- CaCuFeGe₂ [I4̄m2, #119]: r²SCAN (remark: not the ground state) net magnetic moment 0.57 μB/atom
- Co₁₁Si₅ [Pm3̄m, #221]: r2SCAN+rVV10 net magnetic moment 0.85 μB/atom
- Mn₃MoO₆ [R3̄, #148]: HSE06 net magnetic moment 1.50 μB/atom
- CaCoS2O8 [C2/m], -0.5% uniaxial strain along [100]: HSE06 net magnetic moment 0.25 μB/atom
- TiFeCoSi [F-43m]: PBEsol net magnetic moment 0.25 μB/atom; vs experiment: saturation moment per atom = 0.3108 μB (magnetometry)
- Fe₂Pd₃Ni₃ [Pm, #6]: AM05 net magnetic moment 1.04 μB/atom
- SmSF [P4/nmm], at 8 GPa: r²SCAN net magnetic moment 1.67 μB/atom
- Li2VF6 [P-31m]: PBEsol+SOC net magnetic moment 0.11 μB/atom
- CoRuCu₁₀ [Cm, #8], Imm2-type ordering: HSE06 net magnetic moment 0.13 μB/atom
- CaFe₅ [P6/mmm, #191]: r²SCAN net magnetic moment 2.20 μB/atom
- CoPt₂ [I4/mmm, #139], -1% isotropic strain within the (001) plane: r²SCAN net magnetic moment 0.90 μB/atom
- Fe3Ni2 [P4/mmm]: PBEsol net magnetic moment 1.69 μB/atom; vs experiment: Fe0.6Ni0.4 (alloy, Fm-3m): saturation moment per atom = 1.78 μB (magnetisation)
- Ru₂Co₅Ni [I4/mmm, #139]: r²SCAN net magnetic moment 1.55 μB/atom
- Co₃RuAg₆Cu₆ [Pm, #6]: HSE06 net magnetic moment 0.50 μB/atom
- Ba₂NiP₂ [I4/mmm, #139], under an applied pressure of 3 GPa: AM05 net magnetic moment 0.12 μB/atom
- Zr₂FeIn [P4/mmm, #123]: AM05 net magnetic moment 0.18 μB/atom
- Rb3CrTe4 [I-43m]: WC net magnetic moment 0.13 μB/atom
- La2Mn3ZnSn4 [P-4m2], on the lattice of La2Mn3ZnGe4: PBEsol net magnetic moment 0.70 μB/atom
- MnNi₆Ga [P4/mmm, #123], -1.6% uniaxial strain parallel to [001]: LAK net magnetic moment 0.87 μB/atom
- VO₂(R), -0.75% uniaxial strain parallel to [110]: PBEsol+SOC net magnetic moment 0.33 μB/atom
- Gd₂Ni₈SnGe [Immm, #71]: r²SCAN net magnetic moment 1.19 μB/atom
- Sr₃MnFeO₇ [Cmmm, #65]: HSE12s net magnetic moment 0.58 μB/atom
- Ti₂PtAl₃ [P6₃/mmc, #194], +1% isotropic strain within the (0001) plane: PBEsol (remark: doubtful) net magnetic moment 0.08 μB/atom
- PbMn2Cl6 [P-31m], +2% uniaxial strain along [0001], other dimensions held: HSE06 net magnetic moment 1.11 μB/atom
- FeIr₂Rh [I4̄m2, #119]: vdW-DF-cx net magnetic moment 0.69 μB/atom
- Mn₄Fe₂AlGa [Pmmm, #47]: r²SCAN net magnetic moment 1.77 μB/atom
- SrBiFeTiO₆ [R3, #146]: optB88-vdW+U (remark: not the ground state) net magnetic moment 0.50 μB/atom
- Fe₂B₃ [Cmcm, #63]: r²SCAN net magnetic moment 0.82 μB/atom
- hcp Ni [P63/mmc]: r²SCAN net magnetic moment 0.73 μB/atom; vs experiment: Ni (fcc, Fm-3m): saturation moment per atom = 0.604 μB
- VPd₄Au₃ [Fmmm, #69], under biaxial strain of -3% in the (001) plane, other dimensions fixed: r²SCAN net magnetic moment 0.00 μB/atom
- Li₂PbCrO₄ [I4̄2m, #121]: r²SCAN net magnetic moment 0.25 μB/atom
- LaCu₂O₄ [I4₁/a, #88]: HSE06 net magnetic moment 0.14 μB/atom